DFT results

[GGA-PBEsol] zirconium diboride in P6/mmm, lattice parameters set to TiB2 values (remark: doubtful): bare c-axis plasma frequency ω_p,c = 4.494 eV
[GGA-PBEsol] TaWSi4 in P4/mmm (remark: doubtful): bare c-axis plasma frequency ω_p,c = 2.235 eV
[GGA-PBEsol] TiV2CN2 in P-6m2: bare c-axis plasma frequency ω_p,c = 2.451 eV, ρ × λ (directional average) = 10.66 10⁻¹⁶ Ω m², basal-plane resistivity scaling figure of merit (ρ_0λ) = 8.691 10⁻¹⁶ Ω m², c-axis resistivity–mean free path product = 19.47 10⁻¹⁶ Ω m², Hill-averaged Poisson ratio = 0.229, aggregate compressional wave velocity V_P = 9.854 km s⁻¹
[r²SCAN] TaNb2CN2 in P-6m2 (remark: doubtful): bare c-axis plasma frequency ω_p,c = 1.578 eV
[GGA-PBEsol] VZr2N3 in I4/mmm (remark: not the ground state): bare c-axis plasma frequency ω_p,c = 3.269 eV, ρ × λ (directional average) = 8.155 10⁻¹⁶ Ω m², basal-plane resistivity scaling figure of merit (ρ_0λ) = 6.058 10⁻¹⁶ Ω m², c-axis resistivity–mean free path product = 26.51 10⁻¹⁶ Ω m², Hill-averaged Poisson ratio = 0.260, aggregate compressional wave velocity V_P = 7.938 km s⁻¹
[GGA-PBEsol] rhombohedral antimony, at a pressure of 1 GPa: bare c-axis plasma frequency ω_p,c = 1.952 eV, c-axis resistivity–mean free path product = 100.9 10⁻¹⁶ Ω m²
[GGA-PBEsol] SrAl4 in I4/mmm (remark: doubtful): bare c-axis plasma frequency ω_p,c = 2.625 eV, c-axis resistivity–mean free path product = 45.29 10⁻¹⁶ Ω m²
[GGA-PBEsol] Ta3VC2 in P3m1 (remark: doubtful): bare c-axis plasma frequency ω_p,c = 2.684 eV, c-axis resistivity–mean free path product = 32.92 10⁻¹⁶ Ω m²
[GGA-PBEsol] α-tantalum hemicarbide in P-3m1, at a pressure of 6 GPa (remark: doubtful): bare c-axis plasma frequency ω_p,c = 3.890 eV
[GGA-PBEsol] TiAgCu2 in I-4m2, lattice parameters set to TiAgAl2 values: bare c-axis plasma frequency ω_p,c = 1.864 eV, ρ × λ (directional average) = 12.91 10⁻¹⁶ Ω m², basal-plane resistivity scaling figure of merit (ρ_0λ) = 10.01 10⁻¹⁶ Ω m², c-axis resistivity–mean free path product = 30.69 10⁻¹⁶ Ω m²
[GGA-PBE] rock salt lutetium monosulfide in Fm-3m, +1.5% isotropic strain within the (001) plane: bare c-axis plasma frequency ω_p,c = 7.319 eV, ρ × λ (directional average) = 9.446 10⁻¹⁶ Ω m², basal-plane resistivity scaling figure of merit (ρ_0λ) = 9.610 10⁻¹⁶ Ω m², c-axis resistivity–mean free path product = 9.134 10⁻¹⁶ Ω m²
[GGA-PBEsol] WTaGe2Si2 in P4/mmm (remark: doubtful): bare c-axis plasma frequency ω_p,c = 2.667 eV, c-axis resistivity–mean free path product = 43.45 10⁻¹⁶ Ω m²
[r²SCAN] VNb2CN2 in P-6m2 (remark: doubtful): bare c-axis plasma frequency ω_p,c = 1.614 eV
[GGA-PBE] rock-salt TaC in Fm-3m, +1.6% biaxial strain in the (001) plane: bare c-axis plasma frequency ω_p,c = 8.229 eV, ρ × λ (directional average) = 7.027 10⁻¹⁶ Ω m², basal-plane resistivity scaling figure of merit (ρ_0λ) = 7.048 10⁻¹⁶ Ω m², c-axis resistivity–mean free path product = 6.983 10⁻¹⁶ Ω m² [measured: unstrained TaC (Fm-3m): plasma energy = 7.9 eV (fit to optical phase data)]
[r²SCAN] VMoC in I-4m2 (remark: doubtful): bare c-axis plasma frequency ω_p,c = 2.073 eV
[GGA-PBEsol] HfRhCoAl in P4mm, lattice parameters set to TiRhCoAl values (remark: doubtful): bare c-axis plasma frequency ω_p,c = 3.390 eV
[BLYP] rock-salt ZrC in Fm-3m, +0.75% biaxial strain in the (001) plane (remark: doubtful): bare c-axis plasma frequency ω_p,c = 2.969 eV
[GGA-PBEsol] CoNiGe2 in P4/mmm: bare c-axis plasma frequency ω_p,c = 5.733 eV, ρ × λ (directional average) = 8.398 10⁻¹⁶ Ω m², basal-plane resistivity scaling figure of merit (ρ_0λ) = 9.133 10⁻¹⁶ Ω m², c-axis resistivity–mean free path product = 7.232 10⁻¹⁶ Ω m²
[GGA-PBEsol] Nb2C in P-3m1 (remark: doubtful): bare c-axis plasma frequency ω_p,c = 3.343 eV
[GGA-PBEsol] TaCuNiAl in P4mm (remark: doubtful): bare c-axis plasma frequency ω_p,c = 4.895 eV